Bi2Ga2Se3Te3 (R3m), on the lattice of Bi2Sb2Se3Te3 / DFT-HSE06 / theoretical smallest direct gap: 0.687 eV
Sr<sub>3</sub>TiFe<sub>2</sub>O<sub>9</sub> (P4/mmm, No. 123) / DFT-r2SCAN / volume: 11.5 Å³/atom
LaAlWO<sub>6</sub> (P312, No. 149) / GW (G₀W₀@r²SCAN) / theoretical smallest direct gap: 4.943 eV
ordered YGa<sub>2</sub>Al<sub>0.5</sub>In<sub>0.5</sub>N<sub>4</sub> (Amm2, No. 38) / r²SCAN50 / theoretical band gap: 5.15 eV
Ni<sub>4</sub>Ag (I4/m, No. 87) / DFT-r2SCAN / magnetic moment: 0.54 μB/atom
TiV3In2Ge2 (P3m1) / DFT-r2SCAN / density: 6.735 g/cm³ / mean distance to the nearest neighbour: 2.533 Å / lattice constant a: 3.400 Å / lattice constant c: 14.18 Å / mean distance from the Ge site to its 6 nearest neighbours: 2.435 Å
NbSn<sub>3</sub>S<sub>5</sub>Se<sub>3</sub> (Cm, No. 8), 2 GPa / LAK / density of states within about 0.4 eV of the Fermi level: 0.299 states/eV per atom
PbHg<sub>4</sub>Se<sub>5</sub> (I-4m2, No. 119) / PET-OMat-S (machine-learned potential) / volume: 32.7 Å³/atom
NbNO5 (P4/nmm) / DFT-r2SCAN / electron effective mass: 0.81 m_e
SrPS<sub>4</sub> (P-1, No. 2) / WC / formation energy: -1.01 eV/atom
CrRu<sub>3</sub> (Pmmn, No. 59) / DFT-r2SCAN / elastic Debye temperature: 546.2 K
Sr<sub>2</sub>LuRuO<sub>6</sub> (P4/mmm, No. 123) / optB86b-vdW+SOC (remark: not the ground state) / theoretical band gap: 0.00 eV
LaAu<sub>2</sub>Zn<sub>2</sub> (I4/mmm, No. 139) / DFT-HSE06 / formation energy: -0.59 eV/atom
InGaS3 (P61), -2% biaxial strain in the (0001) plane / DFT-r2SCAN / volume: 23.2 Å³/atom
Rh<sub>3</sub>Pt<sub>2</sub> (R-3m, No. 166) / DFT-PBEsol / density of states within about 0.2 eV of the Fermi level: 1.455 states/eV per atom
FeRh<sub>2</sub>Ge (I4/mmm, No. 139), 120-degree spiral spin configuration / DFT (LDA) / density of states within about 0.4 eV of the Fermi level: 1.087 states/eV per atom / largest spin moment on one atom: 2.692 μB / energy relative to the parallel start: 71.26 meV per Fe atom
InGa<sub>3</sub>BAs<sub>5</sub> (R3m, No. 160), 8 GPa / GFN1-xTB (tight binding) / volume: 20.1 Å³/atom
YFeGa (P4/nmm, No. 129) / DFT-r2SCAN (remark: doubtful: a missing or small moment may come from starting with too little spin, or none) / formation energy: -0.19 eV/atom
BiTaO<sub>4</sub> (I4<sub>1</sub>/amd, No. 141) / DFT-r2SCAN / electron effective mass: 0.51 m_e
Y<sub>3</sub>Sb<sub>2</sub>Se (Immm, No. 71) / DFT-PBEsol / formation energy: -1.44 eV/atom
Hf<sub>3</sub>B<sub>4</sub> (Immm, No. 71), 5 GPa / HSEsol / theoretical band gap: 0.00 eV
Pd<sub>2</sub>NiGa (P4/mmm, No. 123) / DFT-r2SCAN / density: 10.44 g/cm³ / mean distance to the nearest neighbour: 2.640 Å / lattice constant a: 3.913 Å / lattice constant c: 3.545 Å / mean distance from the Pd site to its 12 nearest neighbours: 2.682 Å
C<sub>6</sub>H<sub>18</sub>B<sub>3</sub>Cl<sub>6</sub>N<sub>3</sub>Pb<sub>3</sub> (R3c, No. 161) / rVV10 / formation energy: -0.42 eV/atom
Ca2Y4Au4ZnAgIn6 (Imm2) / DFT-PBEsol / density of states within about 0.4 eV of the Fermi level: 0.376 states/eV per atom
tetragonal scheelite BiVO<sub>4</sub> (I4<sub>1</sub>/a, No. 88) / SevenNet-l3i5 (machine-learned potential) / volume: 13.2 Å³/atom [observed: BiVO4 (Pbcn): volume 13.51 Å³/atom (diffraction)]
CsCl-type TiIr, 8 GPa / AM05 (remark: doubtful) / mean Fermi velocity: 3.005 10⁵ m/s
NpSbSe (P4/nmm, No. 129) / PBEsol+SOC / density of states within about 0.2 eV of the Fermi level: 1.915 states/eV per atom / largest spin moment on one atom: 3.353 μB / largest orbital moment on one atom, in size: 3.237 μB
Sb<sub>4</sub>Te<sub>3</sub> (R-3m, No. 166), under uniaxial strain of -4.5% in the [11-20] direction / DFT-PBEsol (remark: doubtful: it relaxed to a cell whose proportions differ from the given one's by over 8%) / energy relative to the unstrained cell: 10.03 meV/atom / uniaxial stress, positive in tension: -2.282 GPa
hexagonal close-packed Ru, under uniaxial strain of +0.75% in the [11-20] direction / OFR2 / theoretical band gap: 0.00 eV [observed: unstrained Ru (hexagonal, P63/mmc): band gap 0 eV (a metal, no gap)]
ordered Na<sub>2</sub>Al<sub>0.5</sub>Ga<sub>0.5</sub>F<sub>5</sub> (C2/m, No. 12), +3.6% shear, axes [100] and [010] / DFT-r2SCAN / median energy of the optical transitions: 16.44 eV / energy relative to the unstrained cell: 0.910 meV/atom / shear stress: 0.633 GPa
Zr<sub>3</sub>NbGa<sub>2</sub>C<sub>2</sub> (P-3m1, No. 164), P-3m1 atomic arrangement with 17% mixed pairs / DFT-PBEsol / formation energy: -0.76 eV/atom
V2Co (I4/mcm) / DFT (LDA) / density of states within about 0.2 eV of the Fermi level: 1.143 states/eV per atom